Computed values

| crystal | symmetry | theory | heat of formation [eV atom⁻¹] | measured |
|---|---|---|---|---|
| LiYAl2 | Fm-3m, #225 | DFT-r2SCAN | -0.23 | - |
| Na2BeI4 | Pnma, #62 | r²SCAN+rVV10 | -1.10 | - |
| Li3SnBi2 | P4/mmm, #123 | r²SCAN+rVV10 | -0.37 | - |
| Be(N3)Cl | C2/m, #12 | r²SCAN+rVV10 | -0.43 | - |
| Tl3MoO4(HSeO3)·2H2O | P1, #1 | r²SCAN+rVV10 | -1.23 | - |
| TlAsO3 | R-3 | DFT-HSE06 | -1.16 | - |
| H2SeO4 | P-4, #81 | r²SCAN+rVV10 | -0.74 | H2SeO4 (P212121): formation enthalpy = -530.1 kJ/mol (298 K) |
| CsAuO | I4/mmm, #139 | r²SCAN+rVV10 | -0.95 | - |
| Cs2TlAsO3 | R3m, #160 | DFT-r2SCAN | -1.48 | - |
| Na3NbS4 | I-43m, #217 | DFT-r2SCAN | -1.29 | - |
| CsBiTi2O6 | P4/mmm, #123 | r²SCAN+rVV10 | -2.65 | - |
| Zr6PdPb2 | P-62m, #189 | DFT-PBEsol | -0.35 | - |
| Y3ThCoC3 | Imm2, #44 | DFT-r2SCAN | -0.36 | - |
| PtCuBe2 | P4/mmm, #123 | r²SCAN+rVV10 | -0.41 | - |
| LiAl | Pm-3m, #221 | DFT-PBEsol | -0.10 | LiAl (Fd-3m): formation enthalpy = -13 kcal/mol (298 K) |
| NaTmHg4Tl2 | Amm2, #38 | DFT-r2SCAN | -0.25 | - |
| TlInS2 | I-42d, #122 | DFT-r2SCAN | -0.66 | - |
| LiMoN2 | R3m, #160 | vdW-DF3-opt2 | -0.69 | LiMoN2 (R3): formation enthalpy = -390 kJ/mol, or -1 eV/atom (high-temperature calorimetry) |
| U3Fe3Sb4 | I-43d, #220 | DFT-r2SCAN | -0.32 | - |
| MgPd2Ga | Fm-3m, #225 | DFT-r2SCAN | -0.71 | - |
| KSn2(PO4)3 | R-3c | DFT-r2SCAN | -2.29 | - |
| CsLiTeO3 | R3m, #160 | r²SCAN+rVV10 | -1.68 | - |
| KSrCeSbO6 | F-43m, #216 | r²SCAN+rVV10 | -2.69 | - |
| AlPS | Pnma, #62 | BEEF-vdW | -0.68 | - |